## Rb2TeO4 (space group I4/mmm)
r2SCAN results
remark: without LO-TO splitting
highest zone-center phonon: 737 cm⁻¹

## Hf2Ir2Co2InAl (space group P-4m2)
PET-OMat-S (machine-learned potential) results
remark: without LO-TO splitting
highest zone-center phonon: 276 cm⁻¹

## Pb3CdS2Se2 (space group R3m)
PET-OMAD-S (machine-learned potential) results
remark: without LO-TO splitting
highest zone-center phonon: 219 cm⁻¹

## BaCrS2O8 (space group R-3)
MACE-MPA-0 (machine-learned potential) results
remark: without LO-TO splitting
highest zone-center phonon: 1063 cm⁻¹

## β-InSe, +2% strain along the [0001] axis, no transverse cell relaxation
HSE06+D3 results
remark: without LO-TO splitting
highest zone-center phonon: 229 cm⁻¹
expt.: unstrained InSe (P63/mmc): highest zone-centre phonon = 227 cm⁻¹ (micro-Raman at room temperature)

## Fe4CoAl5 (space group P4/mmm)
EAM (force field) results
remark: without LO-TO splitting
highest zone-center phonon: 291 cm⁻¹

## BaLaP2O8 (space group P-3m1)
MACE-MPA-0 (machine-learned potential) results
remark: without LO-TO splitting
highest zone-center phonon: 935 cm⁻¹

## TaW6Cu (space group P4/mmm)
HSE06 results
remark: without LO-TO splitting
highest zone-center phonon: 225 cm⁻¹

## VPt2SSe5 (space group P3m1)
rVV10 results
remark: without LO-TO splitting
highest zone-center phonon: 295 cm⁻¹

## AgFeIr2 (space group Fm-3m)
PET-OMat-S (machine-learned potential) results
remark: without LO-TO splitting
highest zone-center phonon: 208 cm⁻¹

## C26H20N2O4Te4 (space group C2/c)
r2SCAN+D3(BJ) results
remark: without LO-TO splitting
highest zone-center phonon: 3166 cm⁻¹

## Sc5Zn4Al (space group P4/mmm)
HSE06 results
remark: without LO-TO splitting
highest zone-center phonon: 282 cm⁻¹